DFT results

- Rh1 Si1 Y2 (Amm2): r2SCAN (remark: metallic, and in good metals electrons carry most of the heat) electron thermal conductivity ke at 300 K (WF law) 9.7 W/(m·K), bulk modulus divided by modulus of rigidity 3.08, longitudinal sound velocity 4.70 km/s, sound velocity vT (shear mode) 2.24 km/s, average sound velocity 2.52 km/s, T_Debye 268 K, κ_min 0.65 W/(m·K)
- C1 Ir1 V2 (R3m): r2SCAN (remark: metallic, and in good metals electrons carry most of the heat) electron thermal conductivity ke at 300 K (WF law) 36 W/(m·K), bulk modulus divided by modulus of rigidity 1.86, longitudinal sound velocity 6.69 km/s, sound velocity vT (shear mode) 3.74 km/s, average sound velocity 4.17 km/s, T_Debye 551 K, κ_min 1.6 W/(m·K)
- Gd1 Ge2 Ni1 (Cmcm): r2SCAN (remark: metallic, and in good metals electrons carry most of the heat) electronic thermal conductivity at 300 K from the Wiedemann–Franz law (PBEsol) 26 W/(m·K), bulk modulus divided by modulus of rigidity 2.19, longitudinal sound velocity 4.55 km/s, sound velocity vT (shear mode) 2.42 km/s, average sound velocity 2.71 km/s, T_Debye 309 K, κ_min 0.77 W/(m·K)
- orthorhombic Ni₂Si: r2SCAN (remark: metallic, and in good metals electrons carry most of the heat) electron thermal conductivity ke at 300 K (WF law) 40 W/(m·K), bulk modulus divided by modulus of rigidity 3.00, longitudinal sound velocity 6.41 km/s, sound velocity vT (shear mode) 3.08 km/s, average sound velocity 3.46 km/s, T_Debye 469 K, κ_min 1.4 W/(m·K)
- In5 Ir1 Zr1 (P4/mmm): r2SCAN (remark: metallic, and in good metals electrons carry most of the heat) electron thermal conductivity ke at 300 K (WF law) 26 W/(m·K), bulk modulus divided by modulus of rigidity 2.67, longitudinal sound velocity 3.96 km/s, sound velocity vT (shear mode) 1.98 km/s, average sound velocity 2.22 km/s, T_Debye 237 K, κ_min 0.56 W/(m·K)
- Cu3 Ir1 Mg4 (P4/mmm): r2SCAN (remark: metallic, and in good metals electrons carry most of the heat) electron thermal conductivity ke at 300 K (WF law) 82 W/(m·K), bulk modulus divided by modulus of rigidity 2.79, longitudinal sound velocity 4.55 km/s, sound velocity vT (shear mode) 2.24 km/s, average sound velocity 2.51 km/s, T_Debye 303 K, κ_min 0.82 W/(m·K)
- HfZr5 (P6/mmm): r2SCAN (remark: metallic, and in good metals electrons carry most of the heat) electron thermal conductivity ke at 300 K (WF law) 19 W/(m·K), bulk modulus divided by modulus of rigidity 1.82, longitudinal sound velocity 4.76 km/s, sound velocity vT (shear mode) 2.68 km/s, average sound velocity 2.98 km/s, T_Debye 313 K, κ_min 0.70 W/(m·K)
- Ca2Ni6P5 (I4/mmm): r2SCAN (remark: metallic, and in good metals electrons carry most of the heat) electron thermal conductivity ke at 300 K (WF law) 30 W/(m·K), bulk modulus divided by modulus of rigidity 1.76, longitudinal sound velocity 6.61 km/s, sound velocity vT (shear mode) 3.75 km/s, average sound velocity 4.17 km/s, T_Debye 522 K, κ_min 1.4 W/(m·K)
- Ge1 Ni2 (Pmmn): r2SCAN (remark: metallic, and in good metals electrons carry most of the heat) electron thermal conductivity ke at 300 K (WF law) 52 W/(m·K), bulk modulus divided by modulus of rigidity 3.07, longitudinal sound velocity 5.35 km/s, sound velocity vT (shear mode) 2.55 km/s, average sound velocity 2.86 km/s, T_Debye 375 K, κ_min 1.1 W/(m·K)
- Rh1 Sb1 Sc1 (F-43m): r2SCAN (remark: metallic, and in good metals electrons carry most of the heat) electron thermal conductivity ke at 300 K (WF law) 25 W/(m·K), bulk modulus divided by modulus of rigidity 2.54, longitudinal sound velocity 5.09 km/s, sound velocity vT (shear mode) 2.59 km/s, average sound velocity 2.90 km/s, T_Debye 315 K, κ_min 0.76 W/(m·K)
- ZrCuGe2 (P4/nmm): r2SCAN (remark: metallic, and in good metals electrons carry most of the heat) electron thermal conductivity ke at 300 K (WF law) 31 W/(m·K), bulk modulus divided by modulus of rigidity 1.61, longitudinal sound velocity 5.53 km/s, sound velocity vT (shear mode) 3.22 km/s, average sound velocity 3.58 km/s, T_Debye 418 K, κ_min 1.0 W/(m·K)
- Pd1 Se1 Te1 (P3m1): r2SCAN+rVV10 (remark: metallic, and in good metals electrons carry most of the heat) Wiedemann–Franz estimate of the electron thermal conductivity in r2SCAN at 300 K 28 W/(m·K), bulk modulus divided by modulus of rigidity 2.73, longitudinal sound velocity 3.57 km/s, sound velocity vT (shear mode) 1.77 km/s, average sound velocity 1.99 km/s, T_Debye 211 K, κ_min 0.50 W/(m·K); vs observed: Pd1 Se1 Te1 (alloy, CdI2-type 1T, Se/Te disordered, P-3m1): Debye temperature = 213 K (calorimetric, specific heat)